Compound  Space group  System  Method  Remark  Highest zone-center phonon frequency [cm⁻¹]  experiment
tetragonal RhPtNiAl3  P4mm, #99  -  DFT-PBEsol  without LO-TO splitting  375  -
trigonal MgHg5Se4Te2  P3m1, #156  on the lattice of MgCd5Se4Te2  PET-OMat-S (machine-learned potential)  without LO-TO splitting  243  -
orthorhombic MgZn2Ga3  Cmmm, #65  -  DFT-r2SCAN  without LO-TO splitting  248  -
scheelite-type ScVO4  -  -  DFT-r2SCAN  without LO-TO splitting  839  highest zone-centre phonon = 826.1 cm⁻¹ (powder, Raman)
hexagonal ScCuSi  P63/mmc, #194  +1.6% biaxial strain in the (0001) plane, other dimensions held  DFT-HSE06  without LO-TO splitting  324  -
hexagonal RbYS2  P63/mmc, #194  -  DFT-r2SCAN  without LO-TO splitting  313  -
CuNb2Sb3  P-4m2  -0.75% uniaxial strain along [001]  DFT-PBEsol  without LO-TO splitting  233  -
tetragonal TiVGe  I4/mmm, #139  -  MACE-MPA-0 (machine-learned potential)  without LO-TO splitting  274  -
α-cristobalite SiO2  -  +1% uniaxial strain along [001]  DFT-r2SCAN  without LO-TO splitting  1204  unstrained SiO2 (P41212): highest zone-centre phonon = 1196 cm⁻¹ (powder, infrared spectroscopy)
tetragonal ordered Cs0.5Na0.5MgAs0.75P0.25  I4mm, #107  at 4 GPa  DFT-r2SCAN  without LO-TO splitting  383  -
tetragonal NiZn8  I4/mmm, #139  on the lattice of NiAg8  DFT-PBEsol  without LO-TO splitting  137  -
tetragonal Zr3GeO8  I-42m, #121  +2% biaxial strain in the (110) plane, other dimensions held  DFT-PBEsol  without LO-TO splitting  713  -
tetragonal Ir2CuZn  P4mm, #99  +0.75% uniaxial strain along [100]  DFT-HSE06  without LO-TO splitting  221  -
anti-CdCl2-type Y2C  -  +1.6% biaxial strain in the (0001) plane, other dimensions held  DFT-PBEsol  without LO-TO splitting  375  -
PtAu5  Cmmm  -  SevenNet-l3i5 (machine-learned potential)  without LO-TO splitting  123  -
chalcopyrite AgAlS2  I-42d, #122  -1.2% biaxial strain in the (110) plane  PET-OMat-S (machine-learned potential)  without LO-TO splitting  428  -
rhombohedral La3FeBi  R3m, #160  -2% biaxial strain in the (0001) plane  MACE-MPA-0 (machine-learned potential)  without LO-TO splitting  126  -
tetragonal LaHg3Al  I4mm, #107  -  DFT-HSE06  without LO-TO splitting  299  -
Zr2Si3  Fdd2  -  DFT-PBEsol  without LO-TO splitting  385  -
SrCa3Ge2O8  Pm  -  DFT-PBEsol  without LO-TO splitting  659  -
ZrPtSn  F-43m  -  BEEF-vdW  without LO-TO splitting  180  -
cubic ordered PtAl0.25Ga0.75Ge  P-43m, #215  -1% uniaxial strain along [001]  DFT-r2SCAN  without LO-TO splitting  279  -
Ni5SiAs  P4/mmm  +0.5% uniaxial strain along [001]  DFT-HSE06  without LO-TO splitting  325  -
tetragonal Sr2CaAl  P4mm, #99  -  HISS  without LO-TO splitting  192  -